First-principles data

GGA-PBEsol gives MnCdSSe in Cm (+1.2% shear strain between [010] and [001]) a magnetization M of 0.00 μB/atom.
GGA-PBE gives ZrSi$_2$N$_4$ in Pm (-1% uniaxial strain along [100]) a total energy per atom referenced to zero strain of 0.486 meV atom⁻¹ and a uniaxial stress (+ tensile, − compressive) of -1.225 GPa.
GGA-PBE gives AuYAg$_2$Cl$_6$ in Fm-3m a D$_{calc}$ of 4.054 g/cm^3, a nearest-neighbor distance averaged over all atoms of 2.837 Å, a lattice parameter a of 10.54 Å and an Ag-site bond length averaged over the 12 nearest neighbours of 3.726 Å.
AM05 predicts that PdPt$_3$GeSi$_3$ in Pm has a volume per atom of 15.0 Å³/atom.
PBEsol+D3 gives Ga$_2$TeSe in P-6m2 (P-6m2 order with 35% unlike pairs) (remark: doubtful: it includes the strain energy of another functional's geometry) an energy relative to the P3m1 ordering with 40% unlike pairs of 0.698 meV atom⁻¹.
GGA-PBE predicts that In2GaAlS6 in P-6m2 (at 2 GPa) has an effective mass of electrons of 0.12 m_0.
When BaSi2 (P6/mmm) is measured, the volume is 26.87 Å³/atom (diffraction). PW91 predicts that BaSi2 in P6/mmm has a volume per atom of 25.5 Å³/atom.
GGA-PBEsol gives TlAuO in Cmme a lowest zone-centre optic mode frequency (negative when imaginary) of -45.84 1/cm.
r²SCAN gives Ag in Im-3m a density of states within about 0.2 eV of the Fermi energy of 0.271 states/eV per atom, a mean Fermi velocity ⟨v$_F$⟩ of 14.41 10⁵ m/s, an elastic stiffness constant C$_{11}$ of 95.17 GPa, an elastic stiffness constant C$_{12}$ of 104.6 GPa and an elastic stiffness constant C$_{44}$ of 56.89 GPa.
r²SCAN gives WVN$_2$ in Pmn2$_1$ (+3% biaxial strain in the (001) plane) a longest V bond length in the first coordination shell of 2.014 Å and an ε$_⊥$ (normal to the (001) plane) of -3.196 %.
PET-OMat-S (machine-learned potential) gives Ti$_5$ZrN$_6$ in C2/m (-1.2% uniaxial strain along [100]) a total energy per atom referenced to zero strain of 1.557 meV atom⁻¹ and a uniaxial stress (+ tensile, − compressive) of -4.133 GPa.
PET-OMat-S (machine-learned potential) gives Sn$_4$NiCo in R-3m a lowest zone-centre optic mode frequency (negative when imaginary) of 70.95 1/cm.
SevenNet-l3i5 (machine-learned potential) predicts that NbTi$_2$PbO$_6$ in R32 has a volume per atom of 12.1 Å³/atom.
r²SCAN predicts that VHf$_2$N$_3$ in Immm (spins alternating (110) planes) has a density of states within about 0.4 eV of the Fermi energy of 0.402 states/eV per atom and a maximum atom-resolved spin moment of 1.657 μ_B.
GGA-PBEsol gives ZnMg$_2$O$_3$ in Immm (-2.4% biaxial strain in the (010) plane) (remark: without LO-TO splitting) a maximum zone-center phonon frequency (no LO-TO splitting) of 534 1/cm.
GGA-PBE predicts that Sc3In2AlN6 in P3m1 has an E$_f$ of -0.97 eV per atom.
PBE+D3(BJ) predicts that Sn$_3$CdO$_4$ in P4mm has a m$_h$* (harmonic average over directions) of 0.936 m_0.
PET-OMat-S (machine-learned potential) predicts that Bi$_8$AlGa$_7$ in P-4m2 has a lowest zone-centre optic mode frequency (negative when imaginary) of 21.51 1/cm.
PET-OMat-S (machine-learned potential) predicts that LaSbTi$_2$O$_6$ in R3 has a Voigt–Reuss–Hill shear modulus of 45.96 GPa, a Hill Young's modulus E$_H$ of 119.8 GPa, an elastic stiffness constant C$_{11}$ of 191.4 GPa, an elastic stiffness constant C$_{12}$ of 109.2 GPa, an elastic stiffness constant C$_{13}$ of 62.94 GPa and an elastic stiffness constant C$_{33}$ of 115.8 GPa.
DFT-LDA predicts that RuW in P4/mmm has a volume per atom of 14.2 Å³/atom.
r²SCAN+rVV10 predicts that TiZrPb$_2$O$_6$ in Pmm2 (+1.2% biaxial strain in the (010) plane) (remark: doubtful) has a m$_h$* (harmonic average over directions) of 0.586 m_0.
GGA-PBEsol gives a two-dimensional (2D) nanosheet of Bi$_2$S$_3$ an ionisation energy of 6.39 eV.
PET-MAD-S 1.6 (machine-learned potential) predicts that NiPtGeSi in Pm (-1.2% biaxial strain in the (001) plane) has a volume per atom of 14.1 Å³/atom.
Experiment gives GdFeO3 (Pnma) a volume of 11.50 Å³/atom (diffraction). PBE+U predicts that GdFeO3 in Pnma has a volume per atom of 11.8 Å³/atom.